Simulation summary

NbSnS2 (space group P63/mmc), Se substituting for S, 1 in 16 | DFT-PBEsol | a: 3.302 Å | lattice constant c: 17.38 Å | doped-site bond distance d_avg, averaged over the 3 nearest neighbours: 2.562 Å | relative change in volume per atom: 0.741 %
Hf3ZrMo2N6 (space group R3) | DFT (r2SCAN) | a: 5.245 Å | lattice constant c: 17.21 Å | density: 10.96 g/cm^3 | mean NN distance: 2.242 Å | avg. distance from Mo to its 6 NNs: 2.251 Å
RuFe3C4 (space group R3, #146) | DFT (LDA) | a: 5.839 Å | lattice constant c: 6.964 Å | density: 7.671 g/cm^3 | mean NN distance: 1.864 Å | avg. distance from Ru to its 4 NNs: 1.993 Å
Co2Pd (space group I4/mmm, #139) | DFT-PBE | a: 2.649 Å | lattice constant c: 10.68 Å
Cs2Au2I3Cl3 (space group Fmm2, #42) | DFT-PBE | a: 11.47 Å | b: 12.30 Å | density: 4.763 g/cm^3 | mean NN distance: 2.797 Å
CsAg3S2 (space group C2/m, #12) | DFT (r2SCAN) | a: 16.15 Å | b: 4.325 Å | lattice constant c: 9.121 Å; vs experiment: a = 16.175, b = 4.325, c = 8.98 Å (Guinier powder X-ray diffraction, on the paper's own axes)
Hf3S2Se2Te2, two-dimensional (2D) nanosheet | DFT (r2SCAN) | a: 3.789 Å | b: 19.66 Å | height difference Δz between the highest and lowest atoms: 3.764 Å
InAlPAs (space group Pmm2, #25) | DFT-PBE | a: 4.112 Å | b: 12.49 Å | lattice constant c: 5.793 Å | density: 4.147 g/cm^3 | mean NN distance: 2.481 Å | avg. distance from As to its 4 NNs: 2.603 Å
TaN, (11-20) film, about 9 Å thick | DFT-PBE | a: 2.898 Å | b: 5.109 Å | mean NN distance: 2.162 Å | height difference Δz between the highest and lowest atoms: 7.209 Å
BaSrF4 (space group R-3m, #166) | DFT-PBE | a: 4.297 Å | lattice constant c: 20.99 Å | density: 4.466 g/cm^3 | mean NN distance: 2.570 Å | separation of the closest pair of atoms: 2.518 Å
2H-carborundum, Sb substituting for Si, 5.56% Sb-doped, under -0.75% (0001) epitaxial strain | DFT-PBEsol | a: 3.052 Å | lattice constant c: 5.135 Å | doped-site bond distance d_avg, averaged over the 4 nearest neighbours: 2.055 Å | relative change in volume per atom: 1.260 %
SiSn (space group P3m1, #156), P substituting for Si (next to 4 Si), 1-in-12 replacement | DFT-PBEsol | a: 4.223 Å | lattice constant c: 10.38 Å | doped-site bond distance d_avg, averaged over the 4 nearest neighbours: 2.454 Å | relative change in volume per atom: -0.125 %
SnSi3C4 (space group P-43m), N substituting for C, 1 in 16 | DFT (r2SCAN) | a: 4.518 Å | doped-site bond distance d_avg, averaged over the 4 nearest neighbours: 1.995 Å | relative change in volume per atom: -0.484 %
cubic strontium disilicide | DFT (r2SCAN) | a: 6.539 Å; vs experiment: a = 6.535 Å (SrSi2 type, cubic)
Sn3GeO8 (space group Cmmm, #65) | DFT-PBEsol | a: 6.610 Å | b: 6.637 Å | lattice constant c: 6.268 Å
HfZr5N6 (space group P2/m, #10) | DFT-PBEsol | a: 5.567 Å | b: 3.211 Å | lattice constant c: 7.873 Å
ScAlN2, (11-20) film, about 8 Å thick ({110} on the underlying cubic axes) | DFT-PBEsol | a: 5.197 Å | b: 5.251 Å | mean NN distance: 2.011 Å | height difference Δz between the highest and lowest atoms: 6.144 Å
CdTiH3F3 (space group Pmmm, #47) | DFT-PBEsol | a: 3.648 Å | b: 3.821 Å | lattice constant c: 8.644 Å
Mo5Ge3 (space group I4/mcm, #140), In substituting for Ge (next to 2 Ge and 8 Mo), 16.7% In doping | DFT-PBE | a: 10.00 Å | lattice constant c: 5.045 Å | doped-site bond distance d_avg, averaged over the 10 nearest neighbours: 2.762 Å | relative change in volume per atom: 3.261 %
titanium nickel stannide (space group I-4m2, #119), at a (001) biaxial strain of +0.75% | DFT-PBE | a: 4.238 Å | lattice constant c: 5.921 Å
LaTeF (space group P4/nmm, #129), Sb substituting for Te, 1-in-8 replacement | DFT-PBE | a: 4.293 Å | lattice constant c: 7.755 Å | doped-site bond distance d_avg, averaged over the 13 nearest neighbours: 3.506 Å | relative change in volume per atom: -0.226 %
Mo2SSe2Te (space group P3m1, #156), As substituting for Se (site 1 of 2), 25% As doping | PBE+D3(BJ) | a: 3.269 Å | lattice constant c: 12.81 Å | doped-site bond distance d_avg, averaged over the 3 nearest neighbours: 2.560 Å | relative change in volume per atom: -1.352 %
In4Se3S (space group Cm) | PBE+D3(BJ) | a: 16.61 Å | b: 3.987 Å | lattice constant c: 6.902 Å | density: 5.343 g/cm^3 | mean NN distance: 2.609 Å | angle between the a and c axes of the conventional cell: 97.94 deg
Si5C4Ge (space group Cm, #8), As substituting for C (site 3 of 4), 1-in-12 replacement | DFT (r2SCAN) | a: 10.98 Å | b: 3.242 Å | lattice constant c: 8.093 Å | doped-site bond distance d_avg, averaged over the 4 nearest neighbours: 2.291 Å | relative change in volume per atom: 5.111 %
Cd2SSe (space group P3m1, #156) | DFT-PBE | a: 4.291 Å | lattice constant c: 7.007 Å | density: 4.992 g/cm^3 | mean NN distance: 2.600 Å | avg. distance from Se to its 4 NNs: 2.666 Å
MgZn2O3 (space group Cm, #8), N substituting for O (site 3 of 6), 1-in-18 replacement | DFT-PBE | a: 11.95 Å | b: 3.309 Å | lattice constant c: 7.710 Å | doped-site bond distance d_avg, averaged over the 4 nearest neighbours: 2.004 Å | relative change in volume per atom: 0.197 %
indium sesquitelluride (space group R-3m, #166) | PBE+D3(BJ) | a: 4.272 Å | lattice constant c: 28.19 Å | density: 6.848 g/cm^3 | mean NN distance: 2.942 Å | average interlayer distance d: 9.396 Å; vs experiment: a = 4.27, c = 29.65 Å (tetradymite type, high-pressure phase); In2Te3 (F-43m): density = 5.8 g/cm³
body-centered cubic columbium | DFT-PBEsol | a: 3.268 Å | density: 8.841 g/cm^3 | mean NN distance: 2.830 Å | separation of the closest pair of atoms: 2.830 Å; vs experiment: a = 3.294 Å (bcc, 293 K, X-ray diffraction), density = 8.6 g/cm³ (bcc, 293 K)
CCTO (calcium copper titanium oxide) | DFT-PBE | a: 7.454 Å; vs experiment: a = 7.393 Å (cubic perovskite-related)
TiTaSi4 (space group F222, #22) | DFT-PBE | a: 4.813 Å | b: 8.327 Å | lattice constant c: 8.635 Å
FeB-type titanium monosilicide (space group Pnma, #62) | DFT (LDA) | a: 6.402 Å | b: 3.590 Å | lattice constant c: 4.924 Å | density: 4.457 g/cm^3 | mean NN distance: 2.448 Å | separation of the closest pair of atoms: 2.374 Å; vs experiment: a = 6.55, b = 3.64, c = 4.99 Å (published cell of synthetic TiSi, on the paper's own axes), density = 4.32 g/cm³ (X-ray)
CuSn3O4 (space group P4mm), Al substituting for Sn (site 1 of 3), 1 in 12 | rev-vdW-DF2 | a: 3.855 Å | lattice constant c: 9.006 Å | doped-site bond distance d_avg, averaged over the 4 nearest neighbours: 1.835 Å | relative change in volume per atom: 0.471 %